Simulation summary

Q: What does PBEsol give for tetragonal BaIr₂Si₂ (I4/mmm, no. 139)?
A: The density is 9.811 g/cm³, the mean distance to the nearest neighbour is 2.574 Å, the lattice constant a is 4.105 Å, the lattice constant c is 11.61 Å and the mean distance from the Ir site to its 4 nearest neighbours is 2.375 Å.

Task: estimate the r²SCAN result for MgCd2PClI2 (Pm).
Answer: density 4.020 g/cm³, mean distance to the nearest neighbour 2.581 Å, lattice constant a 7.343 Å, lattice constant b 4.339 Å, lattice constant c 7.383 Å and β of the conventional cell 90.98 °

Q: What does r²SCAN give for Mg2Sc3TiC2Sn2 (Fmmm)?
A: The density is 4.697 g/cm³, the mean distance to the nearest neighbour is 2.376 Å, the lattice constant a is 8.740 Å, the lattice constant b is 8.816 Å, the lattice constant c is 9.045 Å and the mean distance from Sc to its 2 nearest neighbours is 2.270 Å.

Task: estimate the r²SCAN result for monoclinic Mg₄TaNbN₆ (Cm, no. 8).
Answer: density 4.785 g/cm³, mean distance to the nearest neighbour 1.975 Å, lattice constant a 5.953 Å, lattice constant b 10.13 Å, lattice constant c 5.240 Å and β of the conventional cell 90.02 °

Task: estimate the r²SCAN result for MgV2O6 (C2/m) (remark: doubtful: the cells may differ in a second way, such as a distortion that only some of them made, so their differences needn't come from the stated change).
Answer: density 3.164 g/cm³

Task: estimate the r²SCAN result for tetragonal Nb₅TaIr₂ (P4̄m2, no. 115).
Answer: density 12.53 g/cm³, mean distance to the nearest neighbour 2.646 Å, lattice constant a 5.140 Å, lattice constant c 5.166 Å and mean distance from the Nb site to its 14 nearest neighbours 2.992 Å

Task: estimate the r2SCAN+rVV10 result for trigonal Hf₃ZrSe₅Te₃ (P3m1, no. 156).
Answer: density 7.130 g/cm³, mean distance to the nearest neighbour 2.745 Å, lattice constant a 3.826 Å, lattice constant c 25.80 Å and mean distance from the Zr site to its 6 nearest neighbours 2.789 Å

Q: What does r²SCAN give for trigonal HgZn₅S₃Se₃ (P3m1, no. 156)?
A: The density is 5.376 g/cm³, the mean distance to the nearest neighbour is 2.396 Å, the lattice constant a is 3.963 Å, the lattice constant c is 19.54 Å and the mean distance from the Hg site to its 4 nearest neighbours is 2.530 Å.

Task: estimate the r²SCAN result for rhombohedral TiTaNb₂Mo₄ (R3̄m, no. 166).
Answer: density 10.09 g/cm³, mean distance to the nearest neighbour 2.754 Å, lattice constant a 4.536 Å, lattice constant c 22.13 Å and mean distance from the Nb site to its 8 nearest neighbours 2.774 Å

Q: What does r²SCAN give for tetragonal NaLi₂AgHfS₄ (P4̄2m, no. 111)?
A: The density is 3.397 g/cm³, the mean distance to the nearest neighbour is 2.487 Å, the lattice constant a is 6.072 Å, the lattice constant c is 5.985 Å, the mean distance from Ag to its 4 nearest neighbours is 2.614 Å and the mean distance from Li to its 4 nearest neighbours is 2.514 Å.

In the lab, CdAs2 (tetragonal, I4122) shows a density of 5.88 g/cm³.
Q: What does r²SCAN give for orthorhombic CdAs₂ (Pna2₁, no. 33)?
A: The density is 5.284 g/cm³, the mean distance to the nearest neighbour is 2.483 Å, the lattice constant a is 10.36 Å, the lattice constant b is 5.702 Å, the lattice constant c is 5.580 Å and the mean distance from the As site to its 2 nearest neighbours is 2.428 Å.

Measurements on MnRh (P4/mmm) find a = 2.779, c = 3.56 Å (diffraction).
Task: estimate the r²SCAN result for L10 MnRh (P4/mmm).
Answer: density 9.484 g/cm³, mean distance to the nearest neighbour 2.618 Å, lattice constant a 3.022 Å, lattice constant c 3.026 Å and mean distance from the Mn site to its 12 nearest neighbours 2.753 Å